Formula  Symmetry  Case  Method  Mean atomic volume [Å^3/atom]  experiment
cubic InMgZn  F-43m, No. 216  -  DFT-LDA  20.4  -
trigonal Ge2MgSrZn2  P-3m1, No. 164  -0.8% isotropic strain within the (0001) plane  hybrid DFT (HSE06)  20.9  -
CsK2Au3Bi2  R-3m  -  DFT (PBEsol)  31.6  -
orthorhombic Ni2PdSc9  Immm, No. 71  -  HSE12s  20.9  -
tetragonal SbSnTi2Zr2  I4mm, No. 107  -  HSE12s  20.5  -
tetragonal GaIn2Zr  I4/mmm, No. 139  -  HSEsol  20.0  -
rhombohedral Cu2SrZn  R-3m, No. 166  -  DFT (r2SCAN)  20.6  -
orthorhombic ordered In0.6Al0.4N  Imm2, No. 44  -  DFT (PBEsol)  13.3  -
rhombohedral As2Ga7P2Sb3  R3m, No. 160  -  SevenNet-l3i5 (machine-learned potential)  25.0  -
trigonal Cr2MoN4V  P3m1, No. 156  +1.6% isotropic strain within the (0001) plane  TM  8.9  -
SrSiO3  Pm-3m  -  B3PW91  9.8  SrSiO3 (C2/c): volume 14.87 Å³/atom (293 K, diffraction)
tetragonal Fe2Hf3Ni  P4/mmm, No. 123  under uniaxial strain of +1% in the [100] direction  DFT (PBEsol)  15.1  -
orthorhombic AgBaLuSe3  Cmcm, No. 63  -  PET-OMAD-S (machine-learned potential)  25.6  -
Li2TlI3  P-4m2  at 2 GPa  PET-MAD-S 1.6 (machine-learned potential)  31.2  -
rhombohedral Ag3BaSi  R3m, No. 160  -  r2SCAN+SOC  23.8  -
tetragonal ordered MgSi0.5Ge0.5As2  I-4, No. 82  -  B1WC  23.6  -
tetragonal silicon(IV) sulfide  -  -  r2SCAN+D3(BJ)-ATM  21.8  volume 21.34 Å³/atom (diffraction)
rhombohedral As4Ga3In4P3  R3m, No. 160  -  PET-OMat-S (machine-learned potential)  25.8  -
2H-WSe2  P63/mmc  at 4.5 GPa  r2SCAN+rVV10  19.3  WSe2 (P63/mmc) at ambient pressure: volume 20.15 Å³/atom (diffraction)
InGaAl2P3Sb  Cm  -  r2SCAN+D3(BJ)-ATM  23.4  -
Mg5PdIn  P4/mmm  -  r2SCAN+SOC  21.1  -
monoclinic ordered Mg1.5Zn0.5GeO4  Cm, No. 8  -  DFT (r2SCAN)  9.4  -
NiCu2Al  P4/mmm  -  DFT (PBEsol)  11.5  -
h-MgO  P63/mmc  -  r2SCAN+D4  10.9  MgO (Fm-3m): volume 9.34 Å³/atom (diffraction)